Crystal  Symmetry  System  Method  Result  expt.
PbGe14Si  P3m1  at 2 GPa  r2SCAN  lattice constant a 4.004 Å; lattice constant c 26.51 Å; density 5.651 g/cm³; mean distance to the nearest neighbour 2.442 Å; shortest distance from Pb to its first shell of neighbours 2.601 Å; longest distance from Pb to its first shell of neighbours 2.700 Å  -
MgZrIrCo intermetallic  F-43m  -  r2SCAN  lattice constant a 6.277 Å; density 9.846 g/cm³; mean distance to the nearest neighbour 2.718 Å  -
ordered Mg0.25Cd0.75S0.5Se0.5  R3m  (0001) biaxial strain, ε = +1%  HSE06  lattice constant a 3.938 Å; lattice constant c 37.95 Å; density 5.705 g/cm³; mean distance to the nearest neighbour 2.747 Å; shortest distance from Mg to its first shell of neighbours 2.670 Å; longest distance from Mg to its first shell of neighbours 2.755 Å  -
C4H2N4S4  C2/c  at 4.5 GPa  HSE06+D3  lattice constant a 8.980 Å; lattice constant b 4.538 Å; lattice constant c 16.83 Å; density 2.307 g/cm³; mean distance to the nearest neighbour 1.356 Å; shortest distance from H to its first shell of neighbours 1.081 Å  C4H2N4S4 (C2/c): a = 9.706, b = 4.898, c = 18.008 Å (single crystal, 291 K, single-crystal X-ray diffraction, on the paper's own axes)
Sr4N2FBr  R-3m  -  HSE06  lattice constant a 3.853 Å; lattice constant c 40.58 Å; density 4.558 g/cm³; mean distance to the nearest neighbour 2.706 Å  -
PdRh3Ni4As2P2  Fmm2  -  r2SCAN  lattice constant a 7.127 Å; lattice constant b 7.129 Å; lattice constant c 11.98 Å; density 9.404 g/cm³; mean distance to the nearest neighbour 2.289 Å  -
ZrIr2SiGe  I4mm  -1.5% uniaxial strain along [001]  r2SCAN  lattice constant a 4.022 Å; lattice constant c 29.62 Å; density 11.98 g/cm³; mean distance to the nearest neighbour 2.485 Å; shortest distance from Ir to its first shell of neighbours 2.362 Å; longest distance from Ir to its first shell of neighbours 2.446 Å  -
TaCu2Al5 intermetallic  I4/mmm  at 6 GPa  r2SCAN  lattice constant a 3.872 Å; lattice constant c 14.70 Å; density 6.674 g/cm³; mean distance to the nearest neighbour 2.574 Å; mean distance from the Cu site to its 12 nearest neighbours 2.605 Å  -
ordered YAuSi0.25Ge0.75  Cm  (010) biaxial strain, ε = +2.4%  r2SCAN  lattice constant a 17.22 Å; lattice constant b 4.298 Å; lattice constant c 7.780 Å; density 8.980 g/cm³; mean distance to the nearest neighbour 2.715 Å; shortest distance from Si to its first shell of neighbours 2.511 Å  -
ZrPt7 intermetallic  Fm-3m  +1.5% uniaxial deformation along [111]  r2SCAN  lattice constant a 7.989 Å; density 18.98 g/cm³; mean distance to the nearest neighbour 2.806 Å; shortest distance from Pt to its first shell of neighbours 2.806 Å; longest distance from Pt to its first shell of neighbours 2.843 Å; mean transverse strain -0.481 %  -
Ni8In intermetallic  I4/mmm  spin polarisation off  r2SCAN  lattice constant a 7.582 Å; lattice constant c 3.565 Å; density 9.470 g/cm³; mean distance to the nearest neighbour 2.421 Å  -
ordered AgInSe1.25S0.75  P1  (001) biaxial strain, ε = -1%  HSE06  lattice constant a 6.860 Å; lattice constant b 7.207 Å; lattice constant c 8.638 Å; density 5.372 g/cm³; mean distance to the nearest neighbour 2.531 Å; shortest distance from S to its first shell of neighbours 2.471 Å  -